Ta2Nb2AsBi3 in Pmm2 by DFT-HSE06 -> calculated band gap 0.00 eV
TiTlAuAg2S4 in P-42m, No. 111 by mBEEF -> calculated band gap 1.45 eV
α-GaAgO2, shear strain of +2.25% between the [1-100] and [11-20] directions by DFT-r2SCAN -> calculated band gap 1.04 eV; vs observed: unstrained GaAgO2 (R-3m): optical gap 2.38 eV (optical onset)
ZrRh5 in P2/m by HSEsol -> calculated band gap 0.00 eV
LaMgZn2 in Amm2 by HSEsol -> calculated band gap 0.00 eV; vs observed: LaMgZn2 (phase not stated): band gap 0 eV (a metal, no gap)
CoMnHfGe in F-43m, No. 216 by DFT-PBEsol (remark: doubtful: the gap is so narrow that the bands may be crossed or inverted) -> calculated band gap 0.03 eV
GeS2 in Pnnm, No. 58, constrained to the PbS2 lattice by DFT (LDA) -> calculated band gap 0.48 eV; vs observed: unstrained GeS2 (amorphous, glass): optical gap 3.2 eV (approximate)
Al4AgMg in C2/m, No. 12 by DFT-HSE06 -> calculated band gap 0.00 eV
CH5NO2 in Pc, at 3 GPa by HSE06+D3(BJ) -> calculated band gap 6.17 eV
Zn2HgCdMg2Te6 in P2, No. 3 by DFT-HSE06 -> calculated band gap 1.12 eV
AuLa2LiO2Se2 in P-4m2, No. 115 by DFT-r2SCAN -> calculated band gap 1.60 eV
CuAg2SiS4 in I-4, No. 82 by DFT-HSE06 -> calculated band gap 0.00 eV